Simulation summary

At the DFT-r2SCAN level, Hf₂NbB₆ [P6/mmm, no. 191] shows a computed band gap of 0.00 eV. According to DFT (LDA), CS₂ [P4₂/mnm, no. 136] (at 0.5 GPa) has a computed band gap of 2.10 eV. At the HSE06+D3(BJ) level, HfZr₂PtSe₈ [C2/m, no. 12] shows a computed band gap of 0.92 eV. At the rev-vdW-DF2 level, HfS₂ [P3̄m1, no. 164] (at the lattice parameters of HfSe₂) shows a computed band gap of 1.31 eV. In the lab, unstrained HfS2 (1T layered, P-3m1) shows a band gap of 2.0 eV. At the DFT-r2SCAN level, RhPtCu₂Al₂ [Fmm2, no. 42] shows a computed band gap of 0.00 eV. At the evGW0@PBEsol level, Ba₂SrTa₂O₈ [R3̄m, no. 166] (at the lattice parameters of Ba₂SrV₂O₈) shows a computed band gap of 6.36 eV. According to DFT-r2SCAN, CuSb [P2₁/m, no. 11] (at 8 GPa) has a computed band gap of 0.00 eV. At the PBE0 level, In₄Al₂NAs₅ [P3m1, no. 156] (-3% (0001) biaxial strain, out-of-plane dimension fixed) (remark: doubtful: the run may have ended in a false, metastable or unconverged electronic or spin state) shows a computed band gap of 0.55 eV. According to MS-PBEl, W₂InC [P6₃/mmc, no. 194] has a computed band gap of 0.00 eV. According to PBE0, PbCd₃S₄ [Cm, no. 8] has a computed band gap of 2.73 eV. At the WC level, MgZn₂ [C2/c, no. 15] ((001) plane strained biaxially by +1.5%) shows a computed band gap of 0.00 eV. Measurements on unstrained MgZn2 (phase not stated) find a band gap of 0 eV (metallic, no gap). According to rev-vdW-DF2, Bi2SnGeSb2Te8 [Pm] has a computed band gap of 0.27 eV. According to DFT (LDA), PbGe2Se2Te [P3m1] has a computed band gap of 0.21 eV. According to GLLB-SC, MgBeZn₄Se₆ [P3m1, no. 156] has a computed band gap of 2.77 eV. According to PBEsol+D3(BJ), C3H6N10O3 [P1] (at 8 GPa) has a computed band gap of 1.02 eV. At the DFT-HSE06 level, AuAgC₄N₄ [P2/c, no. 13] shows a computed band gap of 3.90 eV. According to DFT-HSE06, La₂S₂HF [Ama2, no. 40] has a computed band gap of 3.18 eV. At the SOGGA11 level, K2NiF4-type Sr₂TiO₄ ([110]–[001] shear strain: +1.5%) shows a computed band gap of 1.96 eV. Experiment gives unstrained Sr2TiO4 (K2MgF4-type layered perovskite, I4/mmm) a band gap of 3.46 eV (powder, diffuse reflectance spectroscopy). At the HSE12 level, HfZr3Si8 [Pm] shows a computed band gap of 0.00 eV. At the DFT-HSE06 level, LuNiF₅ [C2/c, no. 15] shows a computed band gap of 6.09 eV. At the DFT-PBEsol level, Ru₃WGe₄ [R3, no. 146] shows a computed band gap of 0.00 eV. According to HSE12s, FePt3 [I4/mmm] (+1.5% biaxial strain in the (001) plane) has a computed band gap of 0.00 eV. At the PBEsol+U+SOC level, Sc₂IrCrO₈ [Cmmm, no. 65] shows a computed band gap of 0.00 eV. According to DFT-HSE06, B2Al5P7 [R3m] (at 2 GPa) has a computed band gap of 1.74 eV.